First-principles data

Calculations on monoclinic ordered AlP$_{0.5}$As$_{0.5}$ (Pm) with DFT-PBE yield a hole effective mass m$_h$* harmonically averaged over directions of 0.286 m₀, a Hill-averaged shear modulus G$_H$ of 43.31 GPa, a Young's modulus (Voigt–Reuss–Hill average) of 108.9 GPa, a Poisson's ratio (Voigt–Reuss–Hill average) of 0.257 and an empirically predicted hardness H$_V$ of 6.540 GPa.
Experimentally, PbSe (Fm-3m) has a formation enthalpy of -0.533 eV/atom (298 K). With PET-MAD-S 1.6 (machine-learned potential), we obtain for rock-salt PbSe (started as Pnma) (remark: doubtful: it includes the strain energy of another functional's geometry) a ΔH$_f$ of -0.69 eV/atom.
Calculations on tetragonal KTaO$_2$S (P4/mmm) (at 20 GPa) with DFT-PBE yield an a of 3.911 Å, a c of 4.706 Å, a D$_{calc}$ of 6.553 g cm⁻³, an avg. NN distance r$_{NN}$ of 2.197 Å, a minimum first-shell coordination distance d$_{min}$ of Ta of 1.956 Å and a longest Ta bond length in the first coordination shell of 1.956 Å.
With HSE06@PBE, we obtain for Li6NBr3 (Fm-3m) (at 4 GPa) a computed minimum direct band gap of 3.795 eV.
With GFN1-xTB (tight binding), we obtain for monoclinic Co$_2$PtNiSi$_4$ (Pm) (+1% biaxial strain in the (010) plane) (remark: doubtful: it relaxed to a cell whose proportions differ from the given one's by over 8%) a volume of 13.5 Å3/atom.
With GW (G₀W₀@PBE), we obtain for rhombohedral ZnSiO$_3$ (R32) a computed band gap E$_g$ of 5.51 eV.
Calculations on orthorhombic Mn$_2$OF$_3$ (Imma) with PBE+U yield a highest spin moment of any atom of 4.590 μ_B.
Measurements on InVO4 (Cmcm) find a volume of 13.53 Å³/atom (diffraction). Calculations on tetragonal InVO$_4$ (I4$_1$/a) with MACE-MPA-0 (machine-learned potential) yield a volume of 11.5 Å3/atom.
With WC, we obtain for orthorhombic ordered TlCl$_{0.5}$I$_{0.5}$ (Amm2) a m$_e$* of 0.52 m₀.
Calculations on hexagonal ordered Sr$_{0.5}$Ca$_{0.5}$Mg$_2$ (P6$_3$mc) (-4.5% biaxial strain in the (0001) plane, other dimensions held) with DFT-PBEsol yield an avg. NN distance r$_{NN}$ of 3.181 Å, a minimum first-shell coordination distance d$_{min}$ of Mg of 2.985 Å and a longest Mg bond length in the first coordination shell of 3.084 Å.
With DFT-PBE, we obtain for tetragonal KNbO$_2$S (P4mm) a volume of 19.0 Å3/atom.
With RPBE, we obtain for tetragonal RuNiAl$_2$ (P4/mmm) (+1.6% uniaxial strain along [001], other dimensions held) a density of states within about 0.2 eV of the Fermi energy of 0.368 states/eV per atom, an avg. Fermi velocity v$_F$ of 5.092 10⁵ m/s, a strain energy of 3.086 meV atom⁻¹ and an axial stress under uniaxial loading (tensile positive) of 4.482 GPa.
Calculations on tetragonal CoSn$_2$ (I4/mcm) (+1.5% biaxial strain in the (001) plane) with DFT (LDA) yield a density of states within about 0.2 eV of the Fermi energy of 0.499 states/eV per atom.
With GFN1-xTB (tight binding), we obtain for trigonal PbSi$_3$C$_2$Ge$_2$ (P3m1) a density of states within about 0.2 eV of the Fermi energy of 0.211 states/eV per atom, a Hill-averaged shear modulus G$_H$ of 23.85 GPa, a Young's modulus (Voigt–Reuss–Hill average) of 65.71 GPa, a second-order elastic constant C$_{11}$ of 184.5 GPa, a second-order elastic constant C$_{12}$ of 109.1 GPa and a second-order elastic constant C$_{13}$ of 28.84 GPa.
Calculations on Co4VZrSi4 (C2/m) with DFT-PBE (remark: doubtful: it includes the strain energy of another functional's geometry) yield a ΔH$_f$ of -0.54 eV/atom.
With DFT (LDA), we obtain for monoclinic TiVSiGe (Pm) (+0.8% biaxial strain in the (010) plane) a density of states within about 0.2 eV of the Fermi energy of 0.658 states/eV per atom and an avg. Fermi velocity v$_F$ of 3.346 10⁵ m/s.
Calculations on orthorhombic RuCo$_2$PtSi$_8$ (Pmmm) with DFT-PBEsol yield a lowest ω$_{opt}$(Γ) (< 0 if imaginary) of 80.15 cm-1.
Calculations on W3MoO12 (Pmm2) (-0.8% biaxial strain in the (001) plane) with DFT-PBE yield an a of 5.305 Å, a b lattice parameter of 10.62 Å, a c of 4.060 Å, a D$_{calc}$ of 6.096 g cm⁻³, an avg. NN distance r$_{NN}$ of 1.823 Å and a minimum first-shell coordination distance d$_{min}$ of W of 1.759 Å.
Calculations on hexagonal ordered Hf$_{0.5}$Zr$_{0.5}$N (P$\bar{6}$m2) with PET-OMat-S (machine-learned potential) yield a volume of 11.9 Å3/atom.
In experiments on unstrained BN (phase not stated), the band gap is 6.0 eV. Calculations on w-BN (P6$_3$mc) (+3% uniaxial strain along [0001], other dimensions held) with GW (G₀W₀@PBE) yield a computed band gap E$_g$ of 6.68 eV.
Calculations on hexagonal ordered Mg$_{0.5}$Cd$_{0.5}$Se (P6$_3$mc) (on the lattice of MgZnSe2) with DFT-PBE (remark: without LO-TO splitting) yield a highest phonon wavenumber at q = 0 (without LO–TO splitting) of 345 cm-1.
Calculations on Ni2PtPd (C2/m) (-2% biaxial strain in the (001) plane) with DFT-PBEsol yield a total magnetic moment per atom of 0.50 μ_B/atom.
Calculations on Hf2ZrBC2 (P3m1) (-1% uniaxial strain along [0001]) with DFT-PBEsol yield a density of states within about 0.2 eV of the Fermi energy of 0.248 states/eV per atom.
With PBE+D3, we obtain for wurtzite InSb (P6$_3$mc) (+2.4% uniaxial strain along [1-100], other dimensions held) a strain energy of 4.265 meV atom⁻¹ and an axial stress under uniaxial loading (tensile positive) of 1.578 GPa.
With DFT-r2SCAN, we obtain for tetragonal Ba$_2$HfZrO$_6$ (P4/mmm) a ΔH$_f$ of -3.63 eV/atom.
With DFT-PBE, we obtain for zinc-blende Si$_{0.5}$Sn$_{0.5}$ a relative energy vs. the P$\bar{3}$m1 polymorph of -91.97 meV atom⁻¹.
Calculations on orthorhombic Ca$_2$BiNbO$_6$ (Pmm2) with rVV10 yield a volume of 16.8 Å3/atom.
With DFT-PBE, we obtain for orthorhombic InAlPSb (Pmm2) a D$_{calc}$ of 4.373 g cm⁻³, an avg. NN distance r$_{NN}$ of 2.550 Å, an a of 4.245 Å, a b lattice parameter of 4.322 Å, a c of 6.096 Å and a ⟨d$_{NN}$⟩ (Al site, 4-fold coordination) of 2.561 Å.
In experiments on unstrained MoN (P63mc), the volume is 10.01 Å³/atom (diffraction). With DFT-PBEsol, we obtain for NiAs-type MoN (P6$_3$/mmc) (+1% biaxial strain in the (0001) plane) a volume of 9.9 Å3/atom.
Calculations on trigonal ordered W$_{0.5}$Mo$_{0.5}$Te$_2$ (P$\bar{3}$m1) (-2% uniaxial strain along [0001]) with LAK yield a computed minimum direct band gap of 0.998 eV.
Calculations on monoclinic NiZnGa$_4$ (C2/m) (-1.5% biaxial strain in the (001) plane) with DFT-PBEsol (remark: doubtful) yield a strain energy of 3.434 meV atom⁻¹.
Calculations on LiAgIn2S4 (I-4) (on the lattice of LiAgIn2Se4) with DFT-PBEsol yield a bulk modulus B of 24 GPa.